Computed values

At the r2SCAN level, ZrTaSi2As2 [P4mm] shows a nearest neighbours (Si–Si) of 2.51 Å, a nearest neighbours (Ta–Si) of 2.69 Å, a nearest neighbours (Ta–As) of 2.71 Å and a nearest neighbours (Zr–As) of 2.74 Å. According to r2SCAN, V₂W₃Ru [I4₁/amd, tetragonal] has an elastic constant (C11) of 443 GPa, an elastic constant (C12) of 222 GPa, an elastic constant (C13) of 180 GPa, an elastic constant (C33) of 478 GPa, an elastic constant (C44) of 116 GPa and an elastic constant (C66) of 144 GPa. According to r2SCAN, MgZr₂Ge₂ [P4/mbm, tetragonal] has a volume of 19 Å³/atom. According to r2SCAN, VMo₂ [C2/m, monoclinic] has a resistivity times mean free path along worst axis of 8.90 ×10⁻¹⁶ Ω m². According to r²SCAN+U, Sr₃ZrV₂O₉ [C2, monoclinic] has a shear modulus of 98.2 GPa, a Young's modulus of 246 GPa, a Poisson ratio of 0.25, a density of 5.37 g/cm³, a hydrostatic bulk modulus of 164 GPa and a universal anisotropy index of 0.03. According to r2SCAN, Ta8NbW2 [C2/m] has a states at the Fermi level of 1.00 per eV per atom. At the r²SCAN+rVV10 shifted to the HSE06 gap level, Cs₂NaAsS₄ [C2/m, monoclinic] shows a refractive index at 589 nm (at 54° from c) of 2.01, a refractive index at 589 nm (at 33° from a) of 2.04 and a refractive index at 589 nm (along b) of 2.06. According to r²SCAN+rVV10, Pb₂Zr₃S₈ [C2/m, monoclinic] has an elastic constant (C11) of 87.3 GPa, an elastic constant (C12) of 29.2 GPa, an elastic constant (C13) of 44.8 GPa, an elastic constant (C22) of 92.8 GPa, an elastic constant (C23) of 47.4 GPa and an elastic constant (C33) of 97.4 GPa. According to r2SCAN, GdRuIrSi₂ [I4̄m2, tetragonal] has a volume of 17 Å³/atom. At the r2SCAN level, NaPF₆·H₂O [Pnna, orthorhombic] shows a volume of 11 Å³/atom. In the lab, NaPF6·H2O (Pnna) shows a volume of 11.48 Å³/atom (100 K, diffraction). According to r2SCAN, Sc4Ir2PdZn [R-3m] has a states at the Fermi level per eV per atom of its element (Sc 3d) of 0.48, a states at the Fermi level per eV per atom of its element (Ir 5d) of 0.40, a states at the Fermi level per eV per atom of its element (Pd 4d) of 0.29 and a states at the Fermi level per eV per atom of its element (Zn 3d) of 0.010. According to r2SCAN, Nb₁₄RhPt [Cmmm, orthorhombic] has a states at Fermi level with spin-orbit coupling of 0.82 per eV per atom and a cohesive energy with spin-orbit coupling of 6.39 eV/atom.